Computed values

Within MACE-MPA-0 (machine-learned potential), SiGeS4 in C2 is found to have a formation enthalpy of -0.48 eV per atom.
Within optB88-vdW, tetragonal PtNi2Cu2Al5 in #99 (remark: doubtful: it includes the strain energy of another functional's geometry) is found to have a formation enthalpy of -0.51 eV per atom.
orthorhombic La2LuSn2 in #71 was studied in SevenNet-l3i5 (machine-learned potential), where its lowest zone-center optical phonon frequency (negative if imaginary) equals 48.61 1/cm.
rhombohedral Sn2TaZrO6 in #160 was studied in OFR2, where its V/N equals 13.9 A^3/atom.
LaYAl2O6 in P4/mmm was studied in HSE06, where its calculated band-gap energy equals 4.61 eV.
CrPt5P in P4/mmm (spins alternating (110) planes) was studied in r²SCAN, where its V/N equals 15.1 A^3/atom.
Within HSE06, trigonal ZnSnSeTe in #156 (on the lattice of CdSnSeTe) is found to have a calculated band-gap energy of 0.24 eV.
chalcopyrite ZnSnAs2 (-0.75% biaxial strain in the (001) plane) was studied in PBEsol, where its V/N equals 24.8 A^3/atom. When unstrained ZnSnAs2 (I-42d) is measured, the volume is 25.04 Å³/atom (diffraction).
Within PBEsol, orthorhombic RbHg2ScTe4 in #23 is found to have an average electron effective mass of 0.48 m_e.
Within RS-DDH, orthorhombic C2N2Te2 in #19 (at 2 GPa) is found to have a calculated band-gap energy of 3.36 eV.
tetragonal Hf4TiBN4 in #87 was studied in r²SCAN, where its V/N equals 11.6 A^3/atom.
Within HSE06, HfAlNbN3 in P3m1 is found to have a near-Fermi-level density of states (DOS, window half-width ≈ 0.2 eV) of 0.135 states/eV per atom.
Within r²SCAN, monoclinic PbHg2ZnSe4 in #6 is found to have a formation enthalpy of -0.41 eV per atom.
Within LAK, hexagonal Y3NiZn2Al3 in #189 (-1% uniaxial strain along [0001]) is found to have a near-Fermi-level density of states (DOS, window half-width ≈ 0.2 eV) of 0.548 states/eV per atom.
tetragonal MgSnSe2 in #129 was studied in HSE06, where its calculated smallest direct gap equals 0.522 eV and its 50th-percentile optical transition energy equals 2.441 eV.
triclinic Bi2Sb4Se9 in #2 was studied in LDA (remark: doubtful: it includes the strain energy of another functional's geometry), where its formation enthalpy equals -0.31 eV per atom.